Within AM05, TiO2 (P42/nmc) is found to have a volume per atom of 9.7 Å^3/atom. Measurements on TiO2 (P42/mnm) find a volume of 10.39 Å³/atom (diffraction).
hexagonal sodium monoxide (P6_3/mmc) was studied in DFT (PBE) (remark: doubtful: the cell is unstable against strain in DFT), where its elastic constant C11 equals 58.83 GPa, its elastic constant C12 equals 94.24 GPa, its elastic constant C13 equals 19.61 GPa, its elastic constant C33 equals 35.15 GPa and its elastic constant C44 equals 29.71 GPa.
Within PBE+D3(BJ), PbSiSb2 (R3m) is found to have a DOS at the Fermi level of 0.282 states/eV per atom.
Within DFT (PBEsol), GeSi3O8 (Immm) is found to have a unit cell dimension a of 5.465 Å, a cell parameter along the b axis of 5.994 Å, a c of 6.043 Å, a volumetric mass density of 4.779 g/cc, an average nearest-neighbor distance ⟨dNN⟩ of 1.779 Å and a shortest center-to-vertex distance in the Si coordination polyhedron of 1.763 Å.
Within DFT (PBE), trigonal Zr2Si6C5Ge3 (P3m1) is found to have a density of states within about 0.4 eV of the Fermi energy of 0.249 states/eV per atom.
Within rSCAN, rhombohedral tristrontium tungstate (R-3) (remark: doubtful: it includes the strain energy of another functional's geometry) is found to have a formation energy from the elements of -2.97 eV/atom.
tetragonal Ag7MnAs4 (P-42m) (P = 1 GPa) was studied in DFT (PBE), where its volume per atom equals 20.7 Å^3/atom.
Within DFT-LDA, orthorhombic NbMoReWS8 (Pmm2) (biaxial ε∥ = -2%, (010) plane) is found to have a volume per atom of 16.2 Å^3/atom.